| compound | symmetry | system | lab value | theory | remark | result |
|---|---|---|---|---|---|---|
| SrPt2Zn3 | P6/mmm, hexagonal | [11-20]–[1-100] shear strain: +2.25% | - | HSE | - | average DOS within approximately ±0.2 eV of the Fermi level 0.322 states/eV per atom; energy relative to the unstrained structure 1.128 meV per atom; shear stress 0.842 GPa |
| Ca3BPO3 | P63/mmc | - | - | LDA | - | electron effective mass 0.29 m_e |
| Ru3ZnAl4 | Pmmm | - | - | r²SCAN | - | cell volume per atom 13 Å³ per atom |
| ordered Ga0.5Al0.25In0.25As0.75Sb0.25 | Cm, monoclinic | -1% equibiaxial strain in (100) | - | LDA | - | calculated minimum direct band gap 0.206 eV |
| NaLi2AlF6 | R-3, rhombohedral | - | - | MS-B86bl | - | cell volume per atom 11 Å³ per atom |
| W2Rh2CuAl3 | P4mm, tetragonal | - | - | GGA-PBEsol | without LO-TO splitting | highest-frequency Γ mode without LO–TO splitting 358 cm⁻¹ |
| Ag3Au5 | Amm2, orthorhombic | - | - | r2SCAN+SOC | - | average DOS within approximately ±0.4 eV of the Fermi level 0.280 states/eV per atom; enthalpy of mixing ΔH_mix with respect to pure P63/mmc gold and P63/mmc silver -64.80 meV per atom |
| CsRbSn2O3 | R-3m, rhombohedral | pressure: 1.5 GPa | - | GGA-PBEsol | doubtful | ε∞ (isotropic average) 5.336 |
| Ca2Cu3Si | R-3m, rhombohedral | keeping the Ca2Ir3Si lattice | - | HISS | - | average DOS within approximately ±0.2 eV of the Fermi level 0.343 states/eV per atom |
| Cu2HgGeS2Te2 | C2, monoclinic | +2% equibiaxial strain in (010) | - | GGA-PBEsol | doubtful: the gap is so narrow that the bands may be crossed or inverted | calculated minimum direct band gap 0.063 eV |
| ScGa2AlN4 | P-4m2 | - | - | GGA-PBEsol | - | compression modulus 178 GPa |
| GaAl3BAs5 | R3m, rhombohedral | -1.5% equibiaxial strain in (0001) | - | GGA-PBEsol | - | energy relative to the unstrained structure 4.914 meV per atom; average in-plane stress (tensile positive) -2.554 GPa |
| ordered Mg0.4Cd0.2Zn0.4Te | I-4m2, tetragonal | - | - | GGA-PBEsol | - | lowest zone-center optical phonon frequency (negative if imaginary) 32.76 cm⁻¹; ε∞ (isotropic average) 7.457; average lattice thermal conductivity at 300 K 5.386 W m-1 K-1; κL (⊥ c, 300 K) 6.258 W m-1 K-1; mean phonon thermal conductivity κph at 300 K, excluding phonon-isotope scattering 5.513 W m-1 K-1; direction-averaged n(0) 2.731 |
| CrB-type YGe | Cmcm | -1.2% uniaxial strain along [100] | - | r2SCAN+SOC | - | average DOS within approximately ±0.2 eV of the Fermi level 0.471 states/eV per atom; ⟨vF⟩ 4.837 10⁵ m/s; energy relative to the unstrained structure 1.127 meV per atom; uniaxial tensile stress (negative in compression) -1.505 GPa |
| SrW2O6 | C2/m, monoclinic | -0.5% equibiaxial strain in (001) | - | HSE | - | lowest zone-center optical phonon frequency (negative if imaginary) 110.6 cm⁻¹ |
| Tl2MnSnSe4 | I-42m, tetragonal | - | - | r²SCAN | doubtful: the result may have an error that comes from the set-up or the analysis | largest atomic spin magnetic moment 4.459 Bohr magnetons |
| CuZn2AlS4 | I-4, tetragonal | - | - | PET-OMAD-S (machine-learned potential) | - | VRH shear modulus G 33.41 GPa; aggregate Young's modulus Y (VRH) 88.13 GPa; c11 108.0 GPa; c12 68.24 GPa; c13 67.53 GPa; c33 107.6 GPa |
| TiSnO4 | I-4m2, tetragonal | - | - | PBEsol+U | - | calculated minimum direct band gap 3.187 eV |
| BeSiB | F-43m, cubic | keeping the BeAlB lattice | - | r2SCAN+SOC | - | calculated bandgap 0.0 eV |
| WNb3C3 | R3m, rhombohedral | - | - | MACE-MPA-0 (machine-learned potential) | - | VRH shear modulus G 94.21 GPa; aggregate Young's modulus Y (VRH) 253.3 GPa; c11 447.3 GPa; c12 185.6 GPa; c13 189.6 GPa; c33 420.2 GPa |
| CdAg | R-3m, rhombohedral | - | CdAg (Pm-3m): volume 18.46 Å³/atom (diffraction) | BEEF-vdW | - | cell volume per atom 20 Å³ per atom |
| W2MoRu | Fm-3m, cubic | keeping the Nb2MoRu lattice | - | r²SCAN | - | lowest zone-center optical phonon frequency (negative if imaginary) -91.98 cm⁻¹ |
| ordered ZnSe0.2Te0.8 | Imm2, orthorhombic | - | - | GW (G0W0@r2SCAN) | - | calculated bandgap 2.3 eV |
| Sr2CaO3 | P-3m1, trigonal | - | - | GGA-PBEsol | - | εs 18 |